First-principles data

ScBiO3 (space group Cc), -1.5% biaxial strain in the (001) plane by PET-OMAD-S (machine-learned potential) → lowest optical phonon frequency at Γ (imaginary shown as negative) 20.08 cm^-1
BiNa₂O₆Ta (space group R3, #146), +1.6% biaxial strain in the (0001) plane, other dimensions held by DFT (r2SCAN) → lowest optical phonon frequency at Γ (imaginary shown as negative) 16.99 cm^-1, direction-averaged optical dielectric constant 5.328, directionally averaged long-wavelength refractive index 2.308
Al₂GaN₃ (space group P3m1, #156), -2% biaxial strain in the (0001) plane by DFT-PBEsol → lowest optical phonon frequency at Γ (imaginary shown as negative) 141.7 cm^-1, average lattice thermal conductivity at 300 K 149.4 W m⁻¹ K⁻¹, in-plane (⊥ c) lattice thermal conductivity at 300 K 180.1 W m⁻¹ K⁻¹, κ_ph ∥ c at 300 K 88.10 W m⁻¹ K⁻¹, isotropic average of the lattice thermal conductivity tensor at 300 K in the absence of isotopic disorder 158.2 W m⁻¹ K⁻¹
HfS₈Si₂Ti (space group I4̄m2, #119), -2.25% uniaxial strain along [100], other dimensions held by DFT-PBEsol → lowest optical phonon frequency at Γ (imaginary shown as negative) -68.27 cm^-1
OsAs4 (space group C2221) by PET-OMat-S (machine-learned potential) → lowest optical phonon frequency at Γ (imaginary shown as negative) 87.54 cm^-1
C40 TaSi2 (space group P6222), at 10 GPa by hybrid DFT (HSE06) → lowest optical phonon frequency at Γ (imaginary shown as negative) 115.9 cm^-1
HfS₂Se₂Zr (space group C2/m, #12), on the lattice of HfVS2Se2 by r2SCAN+rVV10 → lowest optical phonon frequency at Γ (imaginary shown as negative) 67.95 cm^-1
CaGe (space group Cmcm), +1.5% biaxial strain in the (001) plane by MACE-MPA-0 (machine-learned potential) → lowest optical phonon frequency at Γ (imaginary shown as negative) 73.88 cm^-1
GeO₈Zr₃ (space group I4̄2m, #121), +2% biaxial strain in the (110) plane, other dimensions held by DFT (r2SCAN) → lowest optical phonon frequency at Γ (imaginary shown as negative) 111.8 cm^-1, direction-averaged optical dielectric constant 4.802, directionally averaged long-wavelength refractive index 2.191
N₂SiZn (space group I4̄2d, #122), +3% biaxial strain in the (110) plane by DFT (r2SCAN) → lowest optical phonon frequency at Γ (imaginary shown as negative) 168.9 cm^-1
CMo₂ (space group P3̄m1, #164) by DFT (LDA) → lowest optical phonon frequency at Γ (imaginary shown as negative) 201.4 cm^-1
CaO₆SrZr₂ (space group Pmc2₁, #26) by DFT (r2SCAN) → lowest optical phonon frequency at Γ (imaginary shown as negative) 102.8 cm^-1, direction-averaged optical dielectric constant 4.258, directionally averaged long-wavelength refractive index 2.063
Y4CuZn (space group P4/mmm), on the lattice of Y4AgZn by DFT-PBEsol → lowest optical phonon frequency at Γ (imaginary shown as negative) 58.84 cm^-1
Sr2AuAs (space group R3m) by PET-MAD-S 1.6 (machine-learned potential) → lowest optical phonon frequency at Γ (imaginary shown as negative) 57.69 cm^-1, average lattice thermal conductivity at 300 K 1.131 W m⁻¹ K⁻¹, in-plane (⊥ c) lattice thermal conductivity at 300 K 1.136 W m⁻¹ K⁻¹, κ_ph ∥ c at 300 K 1.121 W m⁻¹ K⁻¹, isotropic average of the lattice thermal conductivity tensor at 300 K in the absence of isotopic disorder 1.132 W m⁻¹ K⁻¹
As₄Ga₃In₂N (space group R3m, #160), +1% biaxial strain in the (0001) plane by DFT (r2SCAN) → lowest optical phonon frequency at Γ (imaginary shown as negative) 37.18 cm^-1
Se₂SnZn (space group P6₃mc, #186) by optB88-vdW → lowest optical phonon frequency at Γ (imaginary shown as negative) 24.51 cm^-1
Mg₆ScY (space group P4/mmm, #123) by DFT-PBEsol → lowest optical phonon frequency at Γ (imaginary shown as negative) 98.28 cm^-1
AuIn₂Pd (space group Fm3̄m, #225) by DFT (LDA) → lowest optical phonon frequency at Γ (imaginary shown as negative) 78.57 cm^-1
AsISe (space group P2₁/m, #11) by r2SCAN+D3(BJ) → lowest optical phonon frequency at Γ (imaginary shown as negative) 41.28 cm^-1
OS₅SrTa₂ (space group Cm, #8), -1% uniaxial strain along [001] by DFT (r2SCAN) → lowest optical phonon frequency at Γ (imaginary shown as negative) -46.33 cm^-1, direction-averaged optical dielectric constant 7.201, directionally averaged long-wavelength refractive index 2.683
zinc-blende CdTe (space group F4̄3m, #216), -1% biaxial strain in the (110) plane by DFT (r2SCAN) → lowest optical phonon frequency at Γ (imaginary shown as negative) 138.2 cm^-1, average lattice thermal conductivity at 300 K 6.184 W m⁻¹ K⁻¹, isotropic average of the lattice thermal conductivity tensor at 300 K in the absence of isotopic disorder 6.337 W m⁻¹ K⁻¹ [measured: unstrained CdTe (F-43m): thermal conductivity 5.28 W/(m K) (295 K, photopyroelectric diffusivity and effusivity)]
FeSi-type RuSi (space group P2₁3, #198), +3% uniaxial strain along [001] by hybrid DFT (HSE06) → lowest optical phonon frequency at Γ (imaginary shown as negative) 175.4 cm^-1
Cd₂Pb₄S₃Se₃ (space group C2/m, #12), +1.5% uniaxial strain along [010] by PET-OMat-S (machine-learned potential) → lowest optical phonon frequency at Γ (imaginary shown as negative) -44.82 cm^-1
In₃Ni₂ (space group P3̄m1, #164) by BEEF-vdW → lowest optical phonon frequency at Γ (imaginary shown as negative) 100.6 cm^-1